DFT results

Q: What does SevenNet-l3i5 (machine-learned potential) give for the (010) surface of Hf2CoAu in P21/m, No. 11 (t_film = 8.3 Å)?
A: The surface energy per unit area is 1.3 J m⁻².

Task: estimate the DFT-PBEsol result for a neutral Zr-on-Hf antisite in Hf2ZrC2N in P-3m1 (24-atom cell, from the pure elements).
Answer: E_f 0.1 eV

Q: What does DFT-HSE06 give for the (001) surface of ScHfZr2 in Pnma, No. 62 (t_film = 6.4 Å) (remark: doubtful: it includes the strain energy of another functional's geometry)?
A: The surface energy per unit area is 1.8 J m⁻².

Q: What does HSEsol give for CaF2-type CoSi2?
A: The computed VBM–CBM gap is 0.0 eV.

Task: estimate the DFT-PBEsol result for Hf replacing Ti in TiV5Sn2 in P-4m2, No. 115 (1 out of 4).
Answer: density of states within about 0.4 eV of the Fermi energy 1.329 states/eV per atom

Q: What does DFT-HSE06 give for Ti6PtGe2 in P-62m, No. 189 (remark: doubtful: it includes the strain energy of another functional's geometry)?
A: The E_f is -0.7 eV/atom.

Q: What does DFT-r2SCAN give for the (110) surface of NbNi2Sn in Fm-3m, No. 225 (t_film = 13.0 Å)?
A: The surface energy per unit area is 1.4 J m⁻².

Q: What does DFT-r2SCAN give for neutral As on the Co site (12-fold site) in CrCo5As in P4/mmm, No. 123 (supercell of 28 atoms) (remark: doubtful: the cells may be in different spin or electronic states, so their differences needn't come from the stated change)?
A: The density of states within about 0.4 eV of the Fermi energy is 0.926 states/eV per atom, the spin polarisation near the Fermi level is 33.76 %, the net μ_spin per cell is 5.674 μB and the maximum local spin moment is 1.922 μB.

Task: estimate the r2SCAN+SOC result for the (11-20) surface of TaMoN in R3m (7.4 Å film).
Answer: vacuum work function 3.9 eV

Task: estimate the DFT-HSE06 result for YSc3Zn8 in P3m1, No. 156.
Answer: density of states within about 0.4 eV of the Fermi energy 0.551 states/eV per atom

Q: What does DFT-HSE06 give for the (110) surface of CrNi5Zn4 in P4/mmm (5.5 Å film) (remark: doubtful: it includes the strain energy of another functional's geometry)?
A: The surface energy per unit area is 1.1 J m⁻².

Task: estimate the r2SCAN+D3(BJ)-ATM result for the (10-11) surface of Cu7In6 in R-3m, No. 166 (t_film = 4.4 Å).
Answer: density of states within about 0.2 eV of the Fermi energy 0.463 states/eV per atom

Q: What does SevenNet-0 (machine-learned potential) give for MoNi2Cu in P4/mmm, No. 123 (remark: doubtful: it relaxed to a cell whose proportions differ from the given one's by over 8%)?
A: The G_VRH is 73.01 GPa, the isotropic Young's modulus in the Voigt–Reuss–Hill (VRH) scheme is 200.0 GPa, the elastic stiffness coefficient c11 is 359.0 GPa, the elastic stiffness coefficient c12 is 196.2 GPa, the elastic stiffness coefficient c13 is 236.4 GPa and the elastic stiffness coefficient c33 is 265.8 GPa.

Q: What does DFT-HSE06 give for a neutral Rh vacancy in CaMg8Rh4 in C2/m (26-atom cell)?
A: The density of states within about 0.4 eV of the Fermi energy is 0.340 states/eV per atom.

Q: What does DFT (LDA) give for Pb4Sn4Se2Te3S3 in C2/m, No. 12 (remark: doubtful: it includes the strain energy of another functional's geometry)?
A: The mixing energy relative to Pb2Sn2SeTe3 and Pb2Sn2SeS3 in the Cmmm structure is 23.09 meV per atom.

Task: estimate the OFR2 result for PtTeSe4 in C2/m (remark: doubtful: it includes the strain energy of another functional's geometry).
Answer: E_f -0.1 eV/atom

Task: estimate the r2SCAN+rVV10 result for Cr substituting for Pt in HfZrPtSe6 in Cm (25% Cr).
Answer: lattice constant a 14.11 Å, b 3.731 Å, lattice parameter c 8.621 Å, ⟨d_NN⟩ (dopant site, 6-fold coordination) 2.556 Å and ΔV_atom/V_atom -0.310 %

Task: estimate the DFT (LDA) result for the (110) surface of FePt4Pd in P4/mmm, No. 123 (t_film = 7.7 Å) (remark: doubtful: it includes the strain energy of another functional's geometry).
Answer: surface energy per unit area 2.5 J m⁻²

Task: estimate the DFT-r2SCAN result for SrMn2Sb2 in P-3m1.
Answer: lattice constant a 4.587 Å and lattice parameter c 7.754 Å
In experiments on SrMn2Sb2 (P-3m1), a = 4.589, c = 7.753 Å (trigonal CaAl2Si2-type, 300 K, hexagonal setting, powder XRD).

Task: estimate the HISS result for the (001) surface of Mn6FeCo5 in Immm, No. 71 (t_film = 11.9 Å) (remark: doubtful).
Answer: vacuum work function 3.9 eV

Q: What does WC give for TaNb3VN5 in Amm2, No. 38?
A: The density of states within about 0.4 eV of the Fermi energy is 0.176 states/eV per atom.

Q: What does r2SCAN+rVV10 give for Pt6Cu8SnPb in P-1, No. 2 (remark: doubtful: it includes the strain energy of another functional's geometry)?
A: The E_f is -0.1 eV/atom.

Task: estimate the DFT-HSE06 result for the (100) surface of Hf2Te in C2/m (7.5 Å film).
Answer: vacuum work function 4.0 eV

Task: estimate the DFT-PBEsol result for the (001) surface of Hf2Ni3Cu4 in C2/m (6.0 Å film).
Answer: surface energy per unit area 1.9 J m⁻²

Task: estimate the HISS result for the (100) surface of K2TlPO4 in Imm2, No. 44 (t_film = 11.3 Å).
Answer: conduction band minimum below the vacuum level 1.0 eV

Q: What does DFT-PBEsol give for MgCd2STe2 in P3m1, No. 156?
A: The bulk modulus B_0 is 44 GPa.

Task: estimate the DFT-HSE06 result for A15 Ti3Ir in Pm-3n.
Answer: density of states within about 0.4 eV of the Fermi energy 0.891 states/eV per atom

Q: What does MACE-MPA-0 (machine-learned potential) give for YPt2Ge in Pnma?
A: The softest optical mode frequency at q = 0 (negative if unstable) is 45.21 cm^-1.

Task: estimate the BEEF-vdW result for the (10-11) surface of La2Y3 in R-3m, No. 166 (t_film = 9.3 Å).
Answer: vacuum work function 3.2 eV

Q: What does DFT-r2SCAN give for the (10-11) surface of Eu2O2S in P-3m1 (5.9 Å film)?
A: The vacuum work function is 2.6 eV.

Q: What does r2SCAN+D3(BJ)+SOC give for Hf2ZrIr9 in P4/mmm, No. 123?
A: The density of states within about 0.4 eV of the Fermi energy is 0.696 states/eV per atom.

Q: What does PET-OMat-S (machine-learned potential) give for Ru4IrRh3Co2 in C2, No. 5?
A: The E_f is 0.1 eV/atom.